Simulation summary

cubic Mn8C (Fm-3m, cubic) by MACE-MPA-0 (machine-learned potential) (remark: without LO-TO splitting) → ω_max(Γ) 577 1/cm
monoclinic CuPt (C2, monoclinic) by PBEsol → mass per unit volume 16.05 g/cc, ⟨d_NN⟩ 2.621 Å, lattice parameter a 9.273 Å, lattice constant b 5.354 Å, c-axis length 4.575 Å, angle β between the conventional lattice vectors a and c 109.6 deg; vs experiment: CuPt (rhombohedral mineral, R-3m): density 15.63 g/cm³ (calculated from X-ray cell)
tetragonal Bi3Cd4Cs (P4/mmm, tetragonal) by optB86b-vdW (remark: doubtful) → near-Fermi-level density of states (DOS, window half-width ≈ 0.2 eV) 0.172 states/eV per atom
ZrTiN2 (C2) by SevenNet-0 (machine-learned potential) → volume 11.0 Å^3/atom
monoclinic HgPb3SSe3 (Pm, monoclinic) by PBEsol → median optical excitation energy 2.954 eV
rhombohedral B5PAs3Sb (R3m, rhombohedral), biaxial ε_∥ = +2%, (10-10) plane by GFN1-xTB (tight binding) → volume 13.9 Å^3/atom
cubic Au7Zr (Fm-3m, cubic) by LDA → near-Fermi-level density of states (DOS, window half-width ≈ 0.2 eV) 0.759 states/eV per atom, G_VRH 45.28 GPa, Hill Young's modulus E_H 126.3 GPa, stiffness matrix element C11 236.0 GPa, stiffness matrix element C12 182.4 GPa, stiffness matrix element C44 64.31 GPa
BaAuCdGe2 (I-4m2) by MACE-MPA-0 (machine-learned potential) → volume 24.1 Å^3/atom
tetragonal Cr3V2 (I4/mmm, tetragonal), biaxial ε_∥ = -3%, (001) plane by r2SCAN → out-of-plane strain normal to (001) 2.253 %
orthorhombic Cs3AsO4 (Imm2, orthorhombic) by mBJ → electron effective mass m* 0.50 m0
UCoGa5 (P4/mmm), +2% uniaxial strain along [001] by PET-OMat-S (machine-learned potential) → volume 17.5 Å^3/atom; vs experiment: unstrained UCoGa5 (P4/mmm): volume 17.24 Å³/atom (diffraction)
hexagonal VW3S8 (P-6m2, hexagonal) by rSCAN (remark: doubtful: it includes the strain energy of another functional's geometry) → heat of formation -0.98 eV atom⁻¹